Computed values

At the r²SCAN level, Cu3GeO4 (Pmn21) shows a cell volume per atom of 11.5 Å3/atom.
According to r²SCAN, CeZnIn (P63/mmc) has a mean Ce Bader volume of 23.7 Å^3, a mean Zn Bader volume of 21.5 Å^3 and a mean In Bader volume of 29.4 Å^3.
According to r²SCAN, α-gallium(III) oxide (R-3c) has a modulus of rigidity (G) of 104 GPa, a modulus of elasticity of 271 GPa, a Poisson's ratio ν of 0.31, a mass per unit volume of 6.46 g cm⁻³, a bulk modulus of 234 GPa and an elastic anisotropy index Aᵁ of 0.32. Measurements on it find a density of 6.44 g/cm³ (corundum, calculated from unit cell) and a bulk modulus of 220 GPa (powder, synchrotron X-ray diffraction in a diamond-anvil cell). Measurements on Ga2O3 (R-3c) find a Young's modulus of 283.4 GPa (film, (0001) face, nanoindentation). Measurements on Ga2O3 (β, C2/m) find a shear modulus of 88 GPa (Voigt average from measured single-crystal stiffnesses) and a Poisson's ratio of 0.295 (single crystal).
According to r2SCAN+rVV10, Sn5PTe4 (Imm2) has an average net Bader charge per Sn atom of 0.70 e, an average net Bader charge per P atom of -0.95 e and an average net Bader charge per Te atom of -0.63 e.
At the r2SCAN+U level, WP2O7 (P21) shows a net magnetization of 0.17 T.
According to r²SCAN, VPd2Pt3 (P21/m) has a worst-axis resistivity scaling figure of merit ρ_0 × λ of 19.7 ×10⁻¹⁶ Ω m².
At the r²SCAN level, La2Mg (I4/mmm) shows a logarithmic derivative of the magnetic moment with respect to volume of 1.15 and a bulk modulus of 29.5 GPa.
At the r²SCAN level, Y3AuGe3 (C2/m) shows an abs. cross section per particle volume (small sphere in water, 400–700 nm) of 13 μm²/μm³ and an abs. cross section per particle volume (small sphere in water, 700–1350 nm) of 6.6 μm²/μm³.
According to r²SCAN, LaCeGe4 (I-4m2) has an occupation n_4f per Ce atom of 1.2, a DOS-weighted average of E − E_F over occupied Ce 4f states of -0.62 eV, an occupation n_4s per Ge atom of 1.4, a DOS-weighted average of E − E_F over occupied Ge 4s states of -8.70 eV, an occupation n_4p per Ge atom of 2.7 and a DOS-weighted average of E − E_F over occupied Ge 4p states of -3.41 eV.
At the r2SCAN shifted to the HSE06 gap level, copper(II) hexafluorotitanate (CuTiF6) (I4/mmm) shows a n(E ⊥ c) at 589 nm of 1.51 and a n_c(589 nm) of 1.52.
According to r2SCAN+rVV10, Rb2Y2PuS6 (C2/m) has an electron DOS mass m_de of 16 mₑ, a N_C (300 K) of 1.6e+21 per cm³, a CB1–CB2 separation within the CBM spin channel of 0.19 eV, a m_h* of 2.4 mₑ, a hole DOS mass m_dh of 3.3 mₑ and a 300 K effective density of valence-band states N_V of 1.5e+20 per cm³.
At the r²SCAN level, K3NpF6 (P21/c) shows a ΔE to next VB (same spin) of 0.00 eV.
At the r²SCAN level, Sc4InBiN2 (P-6m2) shows a theoretical E_gap of 0.00 eV.
According to r²SCAN, RbTl2BiF6 (P21/c) has a closest Bi–F contact distance of 2.27 angstrom, a closest Tl–F contact distance of 2.68 angstrom and a closest Rb–F contact distance of 2.76 angstrom.
According to r²SCAN, Mg3RuPd2Ga3 (P-62m) has a bare Drude plasma energy of 4.10 eV, a lowest-energy plasmon of 15.23 eV, a localized surface plasmon resonance quality factor −ε_1/ε_2 at 633 nm of 0.51, an absorptance averaged over the solar spectrum in the opaque limit of 35 %, a luminous transmittance of a 10 nm thick film of 30 % and a width of the hyperbolic region of 0.00 eV.
At the r²SCAN level, β-RuP4 (P-1) shows a mean Ru Bader volume of 15.3 Å^3 and a mean P Bader volume of 15.7 Å^3.
At the r²SCAN level, La6C2NS3 (C2/m) shows an electronic density of states at the Fermi level N(E_F) of 0.20 per eV per atom.
According to HSE06, NiPt(CN)6 (Fm-3m) has a theoretical E_g (direct) of 6.13 eV and a theoretical band gap with SOC of 6.07 eV.
At the HSE06 level, C16H14Cl3N3O (P-1) shows a theoretical E_g (direct) of 2.93 eV and a theoretical band gap with SOC of 2.91 eV.
At the r²SCAN level, Hf2Rh5As (Pbam) shows a ΔH_f of -0.91 eV/atom.
According to r²SCAN, Ba4Bi3MgO12 (Im-3m) has an EFG tensor eigenvalue V_zz for Ba of -4.50 ×10²¹ V/m², an EFG asymmetry parameter η at the Ba site of 0.00, a Ba quadrupolar coupling constant C_Q (absolute value) of 25.7 MHz, a highest-frequency Ba NQR line of 12.8 MHz, an EFG tensor eigenvalue V_zz for Bi of -28.8 ×10²¹ V/m² and an EFG asymmetry parameter η at the Bi site of 0.00.
According to r²SCAN, Sr4AgAuN (Cmcm) has an electronic density of states at the Fermi level N(E_F) of 0.44 per eV per atom.
At the r²SCAN level, YPdZnSi2 (I-4m2) shows a modulus of rigidity (G) of 70.4 GPa, a modulus of elasticity of 178 GPa, a Poisson's ratio ν of 0.26, a mass per unit volume of 6.26 g cm⁻³, a bulk modulus of 123 GPa and an elastic anisotropy index Aᵁ of 0.19.
According to r2SCAN+rVV10, Ba2PdAuP2 (P-6m2) has a colour parameter L* of 68, a CIE a* of -6, a CIELAB b* of 9 and a metric chroma C*_ab of 11.
According to r²SCAN, SrCu2In3 (Cmcm) has a mean Sr Bader volume of 21.9 Å^3, a mean Cu Bader volume of 17.1 Å^3 and a mean In Bader volume of 26.0 Å^3.
According to r²SCAN, Zr3Ir2PtZn3 (P-62m) has an imaginary part of the interband dielectric function at 0.5 eV of 105, an imaginary part of the interband dielectric function at 0.75 eV of 52, an imaginary part of the interband dielectric function at 1 eV of 39, an imaginary part of the interband dielectric function at 1.25 eV of 24, an imaginary part of the interband dielectric function at 1.5 eV of 17 and an imaginary part of the interband dielectric function at 2 eV of 17.
According to r²SCAN, La3Nb2N6 (I4/mmm) has a R at λ = 450 nm of 31 %, a R at λ = 550 nm of 31 %, a R at λ = 633 nm of 25 % and a R at λ = 650 nm of 24 %.
According to r²SCAN, NaLaNb4O12 (I4/mmm) has an EFG tensor eigenvalue V_zz for Na of 0.035 ×10²¹ V/m², an EFG asymmetry parameter η at the Na site of 0.00, a Na quadrupolar coupling constant C_Q (absolute value) of 0.089 MHz, a highest-frequency Na NQR line of 0.044 MHz, an EFG tensor eigenvalue V_zz for La of -1.57 ×10²¹ V/m² and an EFG asymmetry parameter η at the La site of 0.00.
According to r²SCAN, LaAuInGa (F-43m) has a closest Au–In contact distance of 3.11 angstrom, a closest La–Au contact distance of 3.11 angstrom and a closest La–Ga contact distance of 3.11 angstrom.
At the r2SCAN+rVV10 level, Ce2SbBr2 (P-3m1) shows a cell volume per atom of 34.0 Å3/atom.
According to r²SCAN, TiTa2Ir9 (P4/mmm) has an imaginary part of the interband dielectric function at 0.5 eV of 21, an imaginary part of the interband dielectric function at 0.75 eV of 21, an imaginary part of the interband dielectric function at 1 eV of 26, an imaginary part of the interband dielectric function at 1.25 eV of 40, an imaginary part of the interband dielectric function at 1.5 eV of 23 and an imaginary part of the interband dielectric function at 2 eV of 32.
According to r²SCAN, La2Au4Al3Sn (P-4m2) has an imaginary part of the interband dielectric function at 0.5 eV of 49, an imaginary part of the interband dielectric function at 0.75 eV of 26, an imaginary part of the interband dielectric function at 1 eV of 21, an imaginary part of the interband dielectric function at 1.25 eV of 17, an imaginary part of the interband dielectric function at 1.5 eV of 17 and an imaginary part of the interband dielectric function at 2 eV of 20.